Computed values

[LDA] trigonal TaMoSe₂Te₂ (P3m1), (0001)-plane biaxial strain: +1.2%: density of states within about 0.2 eV of the Fermi level = 0.519 states/eV per atom, energy relative to the unstrained cell = 3.606 meV/atom, mean in-plane stress, positive in tension = 2.187 GPa
[LDA] tetragonal Fe₆Ga₂C (P4/mmm), -3.6% (100) biaxial strain, out-of-plane dimension fixed: density of states within about 0.2 eV of the Fermi level = 0.978 states/eV per atom, spin polarisation near the Fermi level = -28.96 %, largest spin moment on one atom = 2.091 μB
[rev-vdW-DF2] hexagonal ZrSeTe (P6₃mc) (remark: doubtful): density of states within about 0.2 eV of the Fermi level = 0.189 states/eV per atom
[PBE] orthorhombic TiNb₂TaSi₄ (Pmm2): density of states within about 0.2 eV of the Fermi level = 0.452 states/eV per atom
[r2SCAN] body-centered cubic sodium: density of states within about 0.2 eV of the Fermi level = 0.443 states/eV per atom, mean Fermi velocity = 11.20 10⁵ m/s, shear modulus (Hill average) = 2.87 GPa, Young's modulus (Hill average) = 7.66 GPa, elastic constant C11 = 8.80 GPa, elastic constant C12 = 7.22 GPa; vs expt.: shear modulus 2.53 GPa, Young's modulus 6.8 GPa (bcc), C11 7.3 GPa (cubic, single crystal, 298 K, adiabatic), C12 6.25 GPa (single crystal, 298 K)
[PBE] NbWAsP3 (Cm), +2.4% biaxial strain in the (001) plane, other dimensions held: density of states within about 0.2 eV of the Fermi level = 0.453 states/eV per atom
[PW91] tetragonal CsMn₂P₂ (I4/mmm), +1.6% (001) biaxial strain, out-of-plane dimension fixed: density of states within about 0.2 eV of the Fermi level = 0.768 states/eV per atom, spin polarisation near the Fermi level = -74.01 %, largest spin moment on one atom = 1.750 μB, energy relative to the unstrained cell = 3.979 meV/atom, mean in-plane stress, positive in tension = 1.865 GPa; vs expt.: CsMn2P2 (I4/mmm): ordered moment 2.94 μB (for Mn, at 3.5 K, by neutron diffraction, on a powder)
[PBE] Ba3AsBi (P63/mmc) (remark: doubtful): density of states within about 0.2 eV of the Fermi level = 0.046 states/eV per atom
[PBEsol] Pt (platinum): density of states within about 0.2 eV of the Fermi level = 1.756 states/eV per atom, mean Fermi velocity = 4.396 10⁵ m/s, shear modulus (Hill average) = 66.43 GPa, Young's modulus (Hill average) = 185.3 GPa, elastic constant C11 = 363.9 GPa, elastic constant C12 = 257.3 GPa; vs expt.: shear modulus 61 GPa (fcc, commercial purity), Young's modulus 167 GPa (thin rod), C11 358 GPa (extrapolated to 0 K), C12 245.8 GPa (single crystal, 300 K, inelastic X-ray scattering)
[PBE] monoclinic Ta₆O (C2/m), (001)-plane biaxial strain: -1%: density of states within about 0.2 eV of the Fermi level = 0.525 states/eV per atom
[PBEsol] orthorhombic LaCoAl₂ (Cmmm), (001)-plane biaxial strain: +2%: density of states within about 0.2 eV of the Fermi level = 0.948 states/eV per atom, energy relative to the unstrained cell = 4.859 meV/atom, mean in-plane stress, positive in tension = 1.521 GPa
[r2SCAN] cubic Cs₂WCl₆ (cesium hexachlorotungstate(IV)) (Fm3̄m), constrained to the Rb₂WCl₆ lattice: density of states within about 0.2 eV of the Fermi level = 1.278 states/eV per atom, shear modulus (Hill average) = 10.07 GPa, Young's modulus (Hill average) = 26.37 GPa, elastic constant C11 = 31.95 GPa, elastic constant C12 = 18.68 GPa, elastic constant C44 = 13.31 GPa
[PBE+SOC] orthorhombic TiNbGe₂ (Cmmm): density of states within about 0.2 eV of the Fermi level = 0.546 states/eV per atom, mean Fermi velocity = 4.070 10⁵ m/s
[r2SCAN+D3(BJ)] α-AuO₂F₆ (remark: doubtful: the average over energy may be far from the value at the Fermi level itself, and can even change the other way): density of states within about 0.2 eV of the Fermi level = 0.705 states/eV per atom
[revPBE] trigonal InNiPdSn (P3m1), constrained to the AgNiPdSn lattice: density of states within about 0.2 eV of the Fermi level = 0.654 states/eV per atom, mean Fermi velocity = 4.438 10⁵ m/s
[r2SCAN] trigonal Zr₃CN₂ (P3̄m1): density of states within about 0.2 eV of the Fermi level = 0.293 states/eV per atom